Compound & Symmetry & System & Theory & Remark & Result & measured \\
\hline
NbGeSi₂O₈ & #6 & - & r²SCAN & - & density of states within about 0.4 eV of the Fermi energy 0.099 states/eV per atom & - \\
Ce-Pd-Pt-Al compound Ce₂PdPt₅Al₄ & #65 & - & HSE & doubtful & volume per atom 18 Å3/atom & - \\
lithium silver nickel oxide (LiAg₂NiO₃) & #1 & - & PBE+U & - & volume per atom 13 Å3/atom & - \\
Mg-Sc-Pd-Pt compound Mg₂Sc₂Pd₃Pt₉ & #139 & - & GGA-PBEsol & - & density of states within about 0.4 eV of the Fermi energy 0.773 states/eV per atom & - \\
zirconium iodide (ZrI₂) & #160 & - & rev-vdW-DF2 & - & formation energy -1.2 eV/atom & ZrI2 (phase not stated): formation enthalpy = -259.41 kJ/mol (298 K) \\
V2GaS4 & I41/amd & - & EV93 & - & density of states within about 0.4 eV of the Fermi energy 0.561 states/eV per atom; largest single-site spin moment (m_max) 1.995 μ_B & - \\
CrRu3 & Pm-3m & on the lattice of CrCo3 & MACE-MPA-0 (machine-learned potential) & - & polycrystalline P-wave velocity 9.183 km/s; shear sound speed (polycrystalline) 4.374 km/s; Debye temperature ΘD from the average sound velocity 659.6 K & - \\
Mo-Ag compound Mo₄Ag & #87 & - & DFT-LDA & - & density of states within about 0.2 eV of the Fermi energy 0.966 states/eV per atom & - \\
tantalum oxide (Ta₂O₅) & #55 & - & GGA-PBEsol & - & harmonic mean of the directional hole effective masses 4.904 mₑ & - \\
Fe-Ir compound FeIr₃ & #221 & on the lattice of UIr3 & r²SCAN & - & density of states within about 0.2 eV of the Fermi energy 1.024 states/eV per atom; average Fermi velocity 3.558 10⁵ m/s; spin polarisation near the Fermi level 0.75 %; GH 81.11 GPa; Young's modulus (Voigt–Reuss–Hill average) 198.3 GPa; second-order elastic constant C11 195.8 GPa & - \\
strontium selenide (Sr₂Se₃) & #2 & - & HSE & - & formation energy -1.7 eV/atom & - \\
AuCa₂O₂I & #166 & - & GGA-PBEsol & - & static k value 10 & - \\
Ga₂AsTe & #194 & - & GGA-PBEsol & - & volume per atom 21 Å3/atom & - \\
Zr3Co2Ga3 & P-62m & +6.75% shear strain between [1-100] and [0001] & r²SCAN & - & average nearest-neighbour interatomic distance 2.600 Å; d_min(Co–first shell) 2.545 Å; longest Co bond length in the first coordination shell 2.713 Å & - \\
BiCu₆SbSe₈ & #38 & +3.6% biaxial strain in the (001) plane, other dimensions held & PET-MAD-S 1.6 (machine-learned potential) & - & ΔE vs. the undeformed cell 21.64 meV per atom; mean biaxial stress (tension positive) 3.784 GPa & - \\
InAcOSe₂ & #129 & on the lattice of AcInOS2 & GGA-PBEsol & doubtful: the gap is so narrow that the bands may be inverted & harmonic mean of the directional hole effective masses 0.411 mₑ & - \\
Nb2Ti4Co3 & P-3m1 & - & SevenNet-l3i5 (machine-learned potential) & - & min. optical phonon freq. at Γ (imag. as negative) 50.83 cm-1 & - \\
Fe-Co-Pt-Ni compound FeCo₃Pt₄Ni₆ & #6 & - & HSE & doubtful: the cell isn't fully relaxed & total magnetic moment per atom 1.2 μB/atom & - \\
CF₄ & #43 & - & vdW-DF2 & - & volume per atom 13 Å3/atom & CF4 (C2/c): volume = 13.28 Å³/atom (diffraction) \\
Ta2Nb2VC5 & R3m & +1.5% biaxial strain in the (0001) plane & r²SCAN & - & volume per atom 11 Å3/atom & - \\
YNiAu4 & F-43m & - & r²SCAN-L & - & density of states within about 0.2 eV of the Fermi energy 0.701 states/eV per atom & - \\
Y2S2Te & Immm & - & GGA-PBEsol & - & theoretical Eg 1.6 eV & - \\
GdH3 & P63/mmc & +1% biaxial strain in the (0001) plane & PBEsol+SOC & - & total magnetic moment per atom 1.7 μB/atom & - \\
ordered ScP₀.₅Sb₀.₅ & #194 & - & DFT-LDA & - & volume per atom 21 Å3/atom & - \\